Crystal  Symmetry  Case  Functional  Remark  Result  observed
hexagonal diamond Si (10-10) surface  -  slab thickness 10.0 Å, H-passivated  PET-OMat-S (machine-learned potential)  -  surface energy γ relative to the bulk crystal and gas-phase H2 0.081 J/m2  -
LiCdPtSn  F-43m  (110) surface, 9.2 Å film  r2SCAN+rVV10  -  near-Fermi-level density of states (DOS, window half-width ≈ 0.2 eV) 0.306 states/eV per atom  -
NbZr3O8  Pmm2  neutral O monovacancy (VO) (site 3 of 6), 24-atom supercell  r2SCAN  doubtful  near-Fermi-level density of states (DOS, window half-width ≈ 0.4 eV) 0.276 states/eV per atom  -
alpha-cristobalite SiO2  P41212  (001) surface, 7.0 Å film  LDA  -  conduction band minimum below the vacuum level 4.1 eV  SiO2 (amorphous): electron affinity 0.9 eV (298 K)
CoFe  -  slab model of the (100) surface, thickness ≈ 8 Å  PBE  -  calculated band gap 0.0 eV  -
HfSnO4 (010) surface  Cmmm  thickness t = 13.7 Å  HSE06@PBE  -  VBM depth below vacuum 8.7 eV  -
CdO  Fm-3m  -  PET-OMAD-S (machine-learned potential)  -  average volume per atom 13 Å³ per atom  volume 12.94 Å³/atom (diffraction)
YNi2Ge2  I4/mmm  neutral Y vacancy, 25-atom cell, from the pure elements  PBE  -  formation enthalpy 4.1 eV  -